vdW-DF-cx predicts that CaH<sub>4</sub>Se<sub>2</sub>Br<sub>2</sub> (C2/m, #12) (remark: without LO-TO splitting) has a top zone-centre optical mode of 2184 cm⁻¹.
HSE06+D3(BJ) predicts that Nb2ZnCl6 (C2/m) (remark: without LO-TO splitting) has a top zone-centre optical mode of 364 cm⁻¹.
GAM gives intermetallic CuSnBi (F-43m, #216) (pressurized to 1.5 GPa) (remark: without LO-TO splitting) a top zone-centre optical mode of 123 cm⁻¹.
DFT-LDA gives intermetallic FeV (Pm-3m, #221) (biaxially strained by -2% in the (001) plane) (remark: without LO-TO splitting) a top zone-centre optical mode of 201 cm⁻¹.
HSE06 hybrid DFT predicts that chalcopyrite zinc tin phosphide (remark: without LO-TO splitting) has a top zone-centre optical mode of 361 cm⁻¹.
HSE06 hybrid DFT gives ordered Cd<sub>0.6</sub>Zn<sub>0.4</sub>Se<sub>0.4</sub>Te<sub>0.6</sub> (Imm2, #44) (biaxially strained by +1% in the (010) plane) (remark: without LO-TO splitting) a top zone-centre optical mode of 196 cm⁻¹.
r2SCAN+D3(BJ) predicts that 1T-HfSe2 (P-3m1) (+2.4% shear strain between [1-100] and [11-20]) (remark: without LO-TO splitting) has a top zone-centre optical mode of 223 cm⁻¹.
r2SCAN+rVV10 gives ZrSnSe<sub>3</sub>Te (P3m1, #156) (remark: without LO-TO splitting) a top zone-centre optical mode of 246 cm⁻¹.
DFT (PBEsol) gives NaGeSb (P3m1, #156) (remark: without LO-TO splitting) a top zone-centre optical mode of 222 cm⁻¹.
CHGNet 0.3.0 (machine-learned potential) gives BaCu<sub>3</sub>O<sub>4</sub> (barium copper oxide) (Cmmm, #65) (uniaxial [001] strain of +3%) (remark: without LO-TO splitting) a top zone-centre optical mode of 505 cm⁻¹.
DFT (PBEsol) gives ordered Sn<sub>0.25</sub>Ge<sub>0.75</sub> (R-3m, #166) (+3% uniaxial deformation along [11-20], cell otherwise fixed) (remark: without LO-TO splitting) a top zone-centre optical mode of 256 cm⁻¹.
PET-MAD-S 1.6 (machine-learned potential) predicts that Ge6S2Te3Se (Cm) (remark: without LO-TO splitting) has a top zone-centre optical mode of 251 cm⁻¹.
DFT (PBEsol) gives Ca2LaBiO6 (C2/m) (remark: without LO-TO splitting) a top zone-centre optical mode of 623 cm⁻¹.
DFT (PBEsol) predicts that GaAl<sub>2</sub>P<sub>3</sub> (gallium aluminum phosphide) (I-4m2, #119) (biaxially strained by -1% in the (001) plane) (remark: without LO-TO splitting) has a top zone-centre optical mode of 456 cm⁻¹.
DFT (PBEsol) gives ordered Cs<sub>0.5</sub>Rb<sub>0.5</sub>CdBi (P4mm, #99) (using the CsRbMg<sub>2</sub>Bi<sub>2</sub> cell parameters) (remark: without LO-TO splitting) a top zone-centre optical mode of 123 cm⁻¹.
DFT (PBEsol) predicts that BaSr<sub>2</sub>Zr<sub>3</sub>O<sub>9</sub> (barium strontium zirconium oxide) (P4/mmm, #123) (remark: without LO-TO splitting) has a top zone-centre optical mode of 784 cm⁻¹.
HSE06 hybrid DFT gives intermetallic LaPt<sub>2</sub>Cu<sub>2</sub> (P4/mmm, #123) (remark: without LO-TO splitting) a top zone-centre optical mode of 231 cm⁻¹.
r2SCAN meta-GGA gives ordered Ga<sub>0.5</sub>Al<sub>0.5</sub>N (R3m, #160) (biaxially strained by +1% in the (0001) plane) (remark: without LO-TO splitting) a top zone-centre optical mode of 721 cm⁻¹.
r2SCAN meta-GGA predicts that ordered BeSn<sub>0.5</sub>Si<sub>0.5</sub>As<sub>2</sub> (I-4, #82) (biaxially strained by +0.8% in the (110) plane) (remark: without LO-TO splitting) has a top zone-centre optical mode of 535 cm⁻¹.
PET-OMAD-S (machine-learned potential) predicts that SrPd2SiP (I4mm) (on the lattice of SrPd2GeP) (remark: without LO-TO splitting) has a top zone-centre optical mode of 316 cm⁻¹.
HSE06 hybrid DFT predicts that Cd4BeTe5 (R3m) (remark: without LO-TO splitting) has a top zone-centre optical mode of 471 cm⁻¹.
r2SCAN+rVV10 predicts that Pb<sub>3</sub>Sb<sub>2</sub>S<sub>4</sub>Te<sub>2</sub> (R-3m, #166) (remark: without LO-TO splitting) has a top zone-centre optical mode of 241 cm⁻¹.
DFT (PBEsol) gives VNb3C2N2 (P3m1) (remark: without LO-TO splitting) a top zone-centre optical mode of 696 cm⁻¹.
DFT (PBEsol) predicts that barium germanate (R-3, #148) (biaxially strained by +0.5% in the (11-20) plane) (remark: without LO-TO splitting) has a top zone-centre optical mode of 665 cm⁻¹.
PET-MAD-S 1.6 (machine-learned potential) predicts that intermetallic SrIrCuZn (R3m, #160) (remark: without LO-TO splitting) has a top zone-centre optical mode of 237 cm⁻¹.
r2SCAN meta-GGA predicts that Fe<sub>2</sub>Ga<sub>2</sub>Ge (iron gallium germanide) (P-3m1, #164) (remark: not the ground state; without LO-TO splitting) has a top zone-centre optical mode of 281 cm⁻¹.
DFT (PBEsol) predicts that intermetallic MnFe<sub>2</sub>Ni (I4/mmm, #139) (biaxially strained by +1% in the (001) plane) (remark: doubtful; without LO-TO splitting) has a top zone-centre optical mode of 269 cm⁻¹.
MACE-MPA-0 (machine-learned potential) gives cobalt monosilicide (Pnma, #62) (+2.4% (001) biaxial strain, out-of-plane dimension fixed) (remark: without LO-TO splitting) a top zone-centre optical mode of 344 cm⁻¹. In experiments on unstrained CoSi (P213), the highest zone-centre phonon is 420 cm⁻¹ (single crystal, infrared reflectivity).
DFT (PBEsol) gives Si4C3Ge (Pmm2) (-1% biaxial strain in the (001) plane) (remark: without LO-TO splitting) a top zone-centre optical mode of 807 cm⁻¹.
HISS gives CaCo<sub>2</sub>SiSn (I4mm, #107) (remark: without LO-TO splitting) a top zone-centre optical mode of 420 cm⁻¹.
r2SCAN meta-GGA gives InGa2AlAs4 (I-42m) (remark: without LO-TO splitting) a top zone-centre optical mode of 366 cm⁻¹.
BLYP predicts that intermetallic ZrAgAl (P-6m2, #187) (uniaxial [0001] strain of +0.75%) (remark: without LO-TO splitting) has a top zone-centre optical mode of 279 cm⁻¹.